Simulation summary

## anhydrite II (CaO$_{4}$S), under uniaxial strain of +1.6% in the [100] direction
MACE-MPA-0 (machine-learned potential) results
volume per atom: 13 Å³/atom
measured: unstrained CaO4S (Cmcm): volume 12.72 Å³/atom (diffraction)

## Se$_{4}$Te$_{2}$W$_{3}$ (P3m1, trigonal)
rVV10 results
volume per atom: 23 Å³/atom

## GeSi$_{2}$Sn (R3m, rhombohedral)
DFT-PBEsol results
volume per atom: 24 Å³/atom

## BaCoOS (Cmcm, orthorhombic)
DFT-PBE results
volume per atom: 19 Å³/atom

## GaAl2PAs2 (P3m1)
GFN1-xTB (tight binding) results
volume per atom: 22 Å³/atom

## CdMg$_{10}$Pb (P-62m, hexagonal)
DFT-PBEsol results
volume per atom: 23 Å³/atom

## orthorhombic PRuZr, under uniaxial strain of -1% in the [001] direction
DFT-PBEsol results
volume per atom: 15 Å³/atom

## GeO$_{8}$Si$_{3}$ (C2, monoclinic), under uniaxial strain of +0.8% in the [010] direction
DFT (r2SCAN) results
volume per atom: 14 Å³/atom

## half-Heusler NiSbSc
DFT-PBE results
volume per atom: 19 Å³/atom

## In3GaSe4 (P3m1), -2% uniaxial strain along [1-100]
MACE-MPA-0+D3(BJ) (machine-learned potential) results
volume per atom: 29 Å³/atom

## AlO$_{3}$Sc (P3m1, trigonal)
MACE-MPA-0 (machine-learned potential) results
volume per atom: 12 Å³/atom
measured: AlO3Sc (Pnma): volume 9.30 Å³/atom (diffraction)

## CsF$_{6}$KW (I-4m2, tetragonal)
DFT (LDA) results
volume per atom: 17 Å³/atom